DFT results

MnCaF₅ (C2/c), Mg-for-Mn substitution, substitution level 1/4 / HISS (remark: not the ground state; doubtful) / calculated widest band gap in the vicinity of the Fermi level: 1.906 eV
Ga2AlAs3 (Cc), Te substituting for As (site 3 of 3), 1 in 24 / MS-PBEl / calculated widest band gap in the vicinity of the Fermi level: 1.198 eV / calculated energy separation between the highest filled and lowest empty states: 0.000 eV
α-gallium nitride, Cl-for-N substitution, 5.56% Cl-doped / LDA / calculated widest band gap in the vicinity of the Fermi level: 1.504 eV / calculated energy separation between the highest filled and lowest empty states: 0.000 eV [observed: undoped GaN (2H, P63mc): band gap 3.5 eV (2 K, gap at Gamma)]
Ga2Al3N5 (R3m), Si substituting for Al (site 1 of 3), 1 in 21 / vdW-DF-C09 / calculated widest band gap in the vicinity of the Fermi level: 2.993 eV / calculated energy separation between the highest filled and lowest empty states: 0.000 eV [observed: Ga2Al3N5 (alloy, P63mc): band gap 5.0 eV (film, 10 K, band-edge photoluminescence peak)]
MgTe (magnesium telluride) (R3m), P-for-Te substitution (site 3 of 3), substitution level 1/12 / RS-DDH (remark: doubtful: a hybrid seldom loses a moment, so this one has probably kept a false state from its start) / calculated widest band gap in the vicinity of the Fermi level: 3.031 eV / calculated energy separation between the highest filled and lowest empty states: 0.000 eV / net spin magnetic moment per cell: 0.001 μ_B / maximum local spin moment: 0.004 μ_B [observed: undoped MgTe (F-43m): band gap 3.5 eV (quoted in the Experimental column of Table 1)]
Cd₃Mg₃S₂Te₄ (P1) / HISS+SOC / calculated widest band gap in the vicinity of the Fermi level: 2.103 eV / calculated energy separation between the highest filled and lowest empty states: 2.103 eV
AlKRbF₅ (Pmmm), Tl-for-K substitution, substitution level 1/4 / GW (G0W0@PBE) / calculated widest band gap in the vicinity of the Fermi level: 8.729 eV / calculated energy separation between the highest filled and lowest empty states: 8.729 eV
SrCO₃ (strontium carbonate) (Ama2) / LDA / calculated widest band gap in the vicinity of the Fermi level: 4.389 eV / calculated energy separation between the highest filled and lowest empty states: 4.389 eV
MnCs₂Se₂ (Ibam), neutral Se self-interstitial, 30-atom supercell / HSE06 (remark: not the ground state) / calculated widest band gap in the vicinity of the Fermi level: 2.549 eV / calculated energy separation between the highest filled and lowest empty states: 2.549 eV / net spin magnetic moment per cell: 30 μ_B / maximum local spin moment: 4.468 μ_B
KAgCO₃ (potassium silver carbonate) (Ibca) / DD-r²SCANH / calculated widest band gap in the vicinity of the Fermi level: 5.482 eV / calculated energy separation between the highest filled and lowest empty states: 5.482 eV
monoclinic GaTe (C2/m), Hg substituting for Ga (site 1 of 3), 5.56% Hg / HSE06+D3(BJ) / calculated widest band gap in the vicinity of the Fermi level: 1.171 eV / calculated energy separation between the highest filled and lowest empty states: 0.000 eV [observed: undoped GaTe (C2/m): band gap 1.69 eV (298 K)]
Sn₃CdMg₂O₆ (P1) / HSE06+D3(BJ) / calculated widest band gap in the vicinity of the Fermi level: 2.541 eV / calculated energy separation between the highest filled and lowest empty states: 2.541 eV
Ge2SiN4 (I-42d) / HSE06 / calculated widest band gap in the vicinity of the Fermi level: 4.213 eV / calculated energy separation between the highest filled and lowest empty states: 4.213 eV
TiHfPb₂O₆ (P-1), S-for-O substitution (site 6 of 6), substitution level 1/24 / HSE06 / calculated widest band gap in the vicinity of the Fermi level: 3.590 eV / calculated energy separation between the highest filled and lowest empty states: 3.590 eV
Zn₂CdTe₃ (Cmc2₁) / DD-RSH-CAM / calculated widest band gap in the vicinity of the Fermi level: 2.317 eV / calculated energy separation between the highest filled and lowest empty states: 2.317 eV
chalcopyrite CuBSe2 (I-42d) / RS-DDH / calculated widest band gap in the vicinity of the Fermi level: 2.217 eV / calculated energy separation between the highest filled and lowest empty states: 2.217 eV
Pb₃Mg₂S₃Se₂ (Cm), neutral Pb vacancy defect (site 1 of 3), 30-atom supercell / PBEsol / calculated widest band gap in the vicinity of the Fermi level: 0.646 eV / calculated energy separation between the highest filled and lowest empty states: 0.000 eV
zinc aluminate spinel, Se-for-Zn substitution, 25% Se-doped / r²SCAN+D3(BJ) / calculated widest band gap in the vicinity of the Fermi level: 2.256 eV / calculated energy separation between the highest filled and lowest empty states: 2.256 eV
PtS (platinum(II) sulfide) (P4₂/m), Mg-for-Pt substitution (site 3 of 3), substitution level 1/16 / HSE06 / calculated widest band gap in the vicinity of the Fermi level: 1.325 eV / calculated energy separation between the highest filled and lowest empty states: 1.325 eV [observed: undoped PtS (P42/mmc): optical gap 0.8 eV (300 K, direct)]
GaIn₂BAs₄ (Pmm2), N-for-As substitution (next to 2 B), substitution level 1/16 / r2SCAN / calculated widest band gap in the vicinity of the Fermi level: 0.484 eV / calculated energy separation between the highest filled and lowest empty states: 0.000 eV
chalcopyrite silver aluminum telluride / DD-r²SCANH / calculated widest band gap in the vicinity of the Fermi level: 2.370 eV / calculated energy separation between the highest filled and lowest empty states: 2.370 eV [observed: band gap 2.27 eV (300 K, room-temperature measurement quoted from Tell et al.)]
BaNa₂SiSe₄ (I-42m), neutral Na vacancy defect, 32-atom supercell / PBEsol / calculated widest band gap in the vicinity of the Fermi level: 2.105 eV / calculated energy separation between the highest filled and lowest empty states: 0.000 eV
FeInB₂O₆ (R-3), Al-for-In substitution, substitution level 1/4 / HISS (remark: not the ground state) / calculated widest band gap in the vicinity of the Fermi level: 4.483 eV / calculated energy separation between the highest filled and lowest empty states: 4.483 eV / net spin magnetic moment per cell: 20 μ_B / maximum local spin moment: 4.327 μ_B
ZnC4H2O4 (C2/c), P substituting for C (next to 1 H), 12.5% P / GW (G0W0@r²SCAN) (remark: doubtful) / calculated widest band gap in the vicinity of the Fermi level: 3.393 eV